Computed values

Calculations on a phosphorus dopant on a selenium site (P<sub>Se</sub>) (next to 3 Ti) in trigonal TiMoS<sub>2</sub>Se<sub>2</sub> (P3m1) (1 in 8) with PET-OMat-S (machine-learned potential) (remark: doubtful: it includes the strain energy of another functional's geometry) yield a substitution energy E<sub>sub</sub> of 1.74 eV.
Calculations on zircon-type YVO<sub>4</sub>(100) (3.6 Å film) with GGA-PBEsol yield a conduction band minimum below the vacuum level of 3.71 eV.
Calculations on a (11-20)-cut slab of CaSi<sub>2</sub> (about 8 Å thick, with Sr for the outermost Ca) with GGA-PBEsol yield a density of states within about 0.2 eV of the Fermi energy of 0.349 states/eV per atom.
Calculations on a hafnium dopant on a zirconium site (Hf<sub>Zr</sub>) in rhombohedral ZrTa<sub>4</sub>C<sub>5</sub> (R-3m) (1 in 4) with PET-OMAD-S (machine-learned potential) yield a substitution energy E<sub>sub</sub> of -0.09 eV.
With GGA-PBE, we obtain for a chromium dopant on an iron site (Cr<sub>Fe</sub>) in rhombohedral FePd (R-3m) (1 in 16) an a-axis lattice constant of 2.726 Å, a c-axis lattice parameter of 13.04 Å, an avg. dopant–NN distance (12 neighbors) of 2.740 Å and a ΔV/V (per-atom volumes) of 0.730 %.
With GGA-PBEsol, we obtain for a magnesium dopant on a sodium site (Mg<sub>Na</sub>) (11-fold site) in Na3As-type Na<sub>3</sub>Sb (1 in 18) a substitution energy E<sub>sub</sub> of 0.99 eV.
With rev-vdW-DF2, we obtain for an atomically thin sheet of monoclinic ordered Sn<sub>0.5</sub>Ge<sub>0.5</sub>Sb<sub>2</sub>Te<sub>4</sub> (C2/m) (1 layer) an ionization energy of 4.93 eV.
With PET-OMAD-S (machine-learned potential), we obtain for Sc<sub>2</sub>MgS<sub>4</sub> thiospinel a volume of 21.1 Å³ per atom. Measurements on Sc2MgS4 (Fd-3m) find a volume of 21.43 Å³/atom (diffraction).
With GGA-PBE, we obtain for tetragonal AlAg (P4/mmm) a density of states within about 0.4 eV of the Fermi energy of 0.358 states/eV per atom, a polarization-averaged intraband plasma energy of 8.528 eV, a bare in-plane plasma frequency ω<sub>p</sub>,ab of 8.530 eV, a bare c-axis plasma frequency ω<sub>p</sub>,c of 8.525 eV, a direction-averaged resistivity scaling figure of merit (ρ<sub>0λ</sub>) of 8.005 10⁻¹⁶ Ω m² and an in-plane ρ<sub>0</sub> × λ (⊥ c) of 7.872 10⁻¹⁶ Ω m².
Calculations on BiSbSeTe2 (R3m) with HSE06@PBE (remark: doubtful: the gap is so narrow that the bands may be crossed or inverted) yield a theoretical smallest direct gap of 0.026 eV.
Calculations on a neutral Fe-on-Se antisite in Fe2Se3O9 (P63/m) (28-atom cell) with r²SCAN (remark: not the ground state) yield a total spin magnetic moment of the cell of 22 μ_B and a highest spin moment of any atom of 4.107 μ_B.
Calculations on an atomically thin sheet of tetragonal PbSnO<sub>2</sub> (P4mm) (2 layers) with DFT-LDA yield a theoretical band gap of 1.20 eV.
With LAK, we obtain for a (110)-oriented surface of halite (NaCl) (11.9 Å film) an ionization energy of 6.68 eV. Experimentally, NaCl (Fm-3m) has an ionisation energy of 8.54 eV (photoelectric threshold).
Calculations on C substituting for N (next to 1 Al and 3 Ga) in GaAlN2 (P3m1) (1 in 18) with GGA-PBEsol yield a substitution energy E<sub>sub</sub> of 4.19 eV.
Calculations on a neutral vacant oxygen site (Va<sub>O</sub>) (site 5 of 6) in orthorhombic ordered Hf<sub>0.25</sub>Zr<sub>0.75</sub>O<sub>2</sub> (Pmm2) (24-atom cell) with GGA-PBE yield a max. displacement of host atoms of 0.097 Å.
Calculations on the (11-20) surface of CdZnTe2 (R3m) (6.8 Å film) with PBEsol+D3(BJ) yield an ionization energy of 5.32 eV.
With PBE+D3, we obtain for orthorhombic ordered Cd<sub>0.2</sub>Zn<sub>0.8</sub>S<sub>0.2</sub>Se<sub>0.8</sub>(100) (Imm2) (6.1 Å film) a theoretical band gap of 2.10 eV.
Calculations on orthorhombic ordered PbS<sub>0.8</sub>Se<sub>0.2</sub>(010) (Immm) (8.9 Å film) with GGA-PBEsol yield a theoretical smallest direct gap of 0.804 eV.
With GGA-PBE, we obtain for tetragonal LuBiV<sub>2</sub>O<sub>8</sub> (I-4) a mass density of 6.918 g/cm^3, a mean distance to the closest neighbouring atom of 1.847 Å, an a-axis lattice constant of 5.082 Å, a c-axis lattice parameter of 11.41 Å, an average distance between Lu and its 8 nearest neighbours of 2.352 Å and an average distance between Bi and its 8 nearest neighbours of 2.452 Å.
With PBE+D3(BJ), we obtain for an atomically thin sheet of α-SnO (P4/nmm) (3 layers) a conduction band minimum below the vacuum level of 3.83 eV. As measured, SnO (P4/nmm) has an electron affinity of 3.8 eV (printed film about 4 nm thick, UPS).
With HSE06@PBE, we obtain for tetragonal NbN(110) (I4<sub>1</sub>md) (7.2 Å film) an ionization energy of 2.80 eV.
With GGA-PBE, we obtain for triclinic ordered Si<sub>0.5</sub>Ge<sub>1.5</sub>N<sub>2</sub>O (P1) a hole effective mass m<sub>h</sub>* harmonically averaged over directions of 1.626 m₀, a Hill shear modulus of 61.51 GPa, a Young's modulus (Voigt–Reuss–Hill average) of 149.2 GPa, a highest Γ-point phonon frequency of the simulation cell of 936.8 cm⁻¹, a ΔE<sub>mix</sub> vs. Imm2 Ge<sub>2</sub>N<sub>2</sub>O and Imm2 Si<sub>2</sub>N<sub>2</sub>O of 6.641 meV per atom and a ν (Hill average) of 0.213.
Calculations on trigonal ordered Cs<sub>0.5</sub>Li<sub>1.5</sub>S (P-3m1) with r²SCAN yield an a-axis lattice constant of 5.924 Å.
Calculations on an atomically thin sheet of rhombohedral C (R-3m) (1 layer) with HSE (remark: doubtful) yield a vacuum work function of 4.30 eV. In the lab, C (P63/mmc) shows a work function of 4.8 eV (film, 7 layers, Kelvin probe force microscopy in ultra-high vacuum).